According to r2SCAN+SOC, Ge₂SnSiN₄ (space group I4̄) has a calculated VBM–CBM gap of 0.00 eV.
According to PBE, ScNbTe₂ (space group P3̄m1) has an a-axis length of 3.714 Å, a unit cell dimension c of 7.659 Å, a crystal density of 7.133 g cm⁻³ and a nearest-neighbor distance averaged over all atoms of 2.858 Å.
At the PBE+D3(BJ) level, Ga₂NAs (space group R3m) shows a DOS within ~0.2 eV of EF of 0.139 states/eV per atom.
At the PBE level, MnAgGe (space group I4/mmm) (remark: doubtful: it includes the strain energy of another functional's geometry) shows an enthalpy of formation of 0.19 eV/atom.
At the PBEsol level, RbAgCl₂ (space group P4/mmm) shows a lowest Γ-point phonon frequency excluding acoustic modes (imaginary reported as negative) of -102.6 cm^-1.
According to RPBE, BaAl₂SnO₆ (space group R32) has an electron band mass of 0.22 m0.
At the PBE level, SnCSi2O8 (space group C2) (-2.25% biaxial strain in the (001) plane) shows a longest Si–X distance (X = first-shell neighbor) of 1.658 Å and a strain perpendicular to the (001) plane of 1.314 %.
According to EAM (force field), C14 Laves phase TiFe₂ (biaxially strained by -3% in the (0001) plane) has a strain energy Es of 26.46 meV atom⁻¹ and an average of the two in-plane principal stresses (tension taken as positive) of -11.16 GPa.
At the PBEsol level, ScGaO3 (space group R3c) (-1% uniaxial strain along [0001]) shows a strain energy Es of 0.723 meV atom⁻¹ and a uniaxial normal stress (compression negative) of -1.934 GPa.
According to PBEsol, Pb₂RuSnO₆ (space group I4/m) has a magnetic moment per atom of 0.20 μB/atom.
According to PBE, γ-Ge3N4 (space group Fd-3m) has a K0 of 199 GPa. Measurements on Ge3N4 (Fd-3m) find a bulk modulus of 296 GPa (γ).
According to PBE0, Al₃PAsSb (space group Cm) (biaxially strained by +1.5% in the (001) plane) has a calculated VBM–CBM gap of 2.22 eV.
At the PBEsol level, Ba₂ZrGeO₆ (space group I4/mmm) (with the lattice vectors of Ba₂ZrPbO₆) shows a calculated smallest direct gap of 2.430 eV.
At the PBEsol level, ordered Sc₀.₆In₀.₄N (space group R3̄m) (under an applied pressure of 8 GPa) shows a volume of 11.3 Å3/atom.
At the LDA+U level, Mn₂TiSnO₆ (space group R3) shows a hole effective mass (harmonic mean over directions) of 2.124 m0 and a maximum local spin moment of 4.522 μ_B.
According to PBE+D3, LaBiAl₂O₆ (space group I4̄2m) (biaxially strained by +1.5% in the (001) plane) has a volume of 11.1 Å3/atom.
At the optB88-vdW level, an atomically thin sheet of ordered PdSe₀.₅Te₀.₅ (with the lattice vectors of Ni₂SeTe) (remark: doubtful) shows a work function of 5.47 eV.
At the PW91 level, Fe₄ZnB₄Si (space group Cmmm) (without spin polarization) shows a DOS within ~0.2 eV of EF of 0.610 states/eV per atom.
At the SevenNet-0 (machine-learned potential) level, Cu₃TeS₃Cl (space group R3m) ((0001) plane strained biaxially by +1.6%, remaining dimensions unchanged) (remark: without LO-TO splitting) shows a maximum zone-center phonon frequency (no LO-TO splitting) of 304 cm^-1. As measured, unstrained Cu3TeS3Cl (R3m) has a highest zone-centre phonon of 359 cm⁻¹ (powder, Raman).
At the PBEsol level, Sc₂GeSiO₇ (space group Cm) shows a calculated smallest direct gap of 4.475 eV.
At the PBEsol level, an atomically thin sheet of BiSbSe₂Te (uniaxially strained by +2% along a shortest lattice vector) shows an ionization potential (IP) of 5.61 eV.
At the CHGNet 0.3.0 (machine-learned potential) level, La2FeAlO6 (space group P4/mmm) shows a lowest Γ-point phonon frequency excluding acoustic modes (imaginary reported as negative) of -89.08 cm^-1.
According to PET-OMAD-S (machine-learned potential), Mg₃P (space group Pm3̄m) has an enthalpy of formation of -0.16 eV/atom.
At the PBE+D3(BJ) level, WMo₃S₃Se₅ (space group P3m1) ((0001) plane strained biaxially by -3.6%, remaining dimensions unchanged) shows a nearest-neighbor distance averaged over all atoms of 2.443 Å, a shortest S nearest-neighbour distance of 2.381 Å and a longest S–X distance (X = first-shell neighbor) of 2.392 Å.